{"formula": "HgZn5Te6", "sg": "Cm", "xc": "GGA-PBEsol", "computed E_gap [eV]": 0.81}
{"formula": "Cu2InAlO4", "sg": "P-3m1", "case": "+1.2% uniaxial strain along [1-100]", "xc": "MACE-MPA-0+D3(BJ) (machine-learned potential)", "total energy per atom referenced to zero strain [meV atom⁻¹]": 0.709, "stress along the uniaxial loading direction (positive for tension) [GPa]": 1.574}
{"formula": "BaFe2PbO6", "sg": "No. 123", "case": "(001)-plane biaxial strain: -2.4%, cell clamped out of plane", "xc": "GGA-PBEsol", "remark": "doubtful", "total energy per atom referenced to zero strain [meV atom⁻¹]": 16.98}
{"formula": "LuFe2O4", "sg": "No. 12", "xc": "HSE", "largest local magnetic moment (spin contribution) [Bohr magnetons]": 3.906}
{"formula": "ordered Ge0.5Si0.5O2", "sg": "No. 5", "case": "biaxial ε∥ = +4.5%, (001) plane", "xc": "rigid-ion Morse (force field)", "average in-plane normal stress (+ tensile, − compressive) [GPa]": 6.664}
{"formula": "BaPb2As2O8", "sg": "No. 1", "xc": "GGA-PBEsol", "longest Pb–neighbour distance in the first coordination sphere [Å]": 2.972}
{"formula": "monoclinic sodium hydroxide", "xc": "GGA-PBEsol", "atomic volume [A^3/atom]": 10.5, "lab value": "volume = 10.98 Å³/atom (diffraction)"}
{"formula": "MnZnSe2", "sg": "No. 160", "xc": "r²SCAN", "remark": "not the ground state; doubtful: it includes the strain energy of another functional's geometry", "formation energy from the elements [eV per atom]": -0.86}
{"formula": "α-silicon nitride", "sg": "No. 159", "case": "biaxial ε∥ = -1%, (11-20) plane", "xc": "GFN1-xTB (tight binding)", "remark": "doubtful", "hole effective mass (harmonic mean over directions) [m_0]": 2.400}
{"formula": "SnSi5", "sg": "Imm2", "case": "at 1 GPa", "xc": "GFN1-xTB (tight binding)", "remark": "without LO-TO splitting", "highest-frequency Γ mode without LO–TO splitting [1/cm]": 489}
{"formula": "W2Re2SeTe7", "sg": "No. 156", "xc": "LDA", "D(E) averaged from about 0.4 eV below to about 0.4 eV above EF [states/eV per atom]": 0.458}
{"formula": "cubic cadmium sulphide", "sg": "No. 216", "case": "biaxial ε∥ = -1%, (001) plane", "xc": "LDA", "atomic volume [A^3/atom]": 23.7, "lab value": "unstrained CdS (F-43m): volume = 24.81 Å³/atom (diffraction)"}
{"formula": "Zr3Si3N8", "sg": "No. 146", "case": "(0001)-plane biaxial strain: -4.5%, cell clamped out of plane", "xc": "TPSS", "electron effective mass [m_0]": 1.19}
{"formula": "ordered Si0.5Sn0.5", "sg": "No. 164", "xc": "PET-MAD-S 1.6 (machine-learned potential)", "formation energy from the elements [eV per atom]": 0.25}
{"formula": "RuRhCo2", "sg": "Cm", "case": "-1% biaxial strain in the (010) plane", "xc": "GGA-PBE", "net spin moment [Bohr magnetons per atom]": 0.75}
{"formula": "antifluorite lithium telluride", "xc": "GGA-PBEsol", "computed minimum direct energy gap [eV]": 3.009}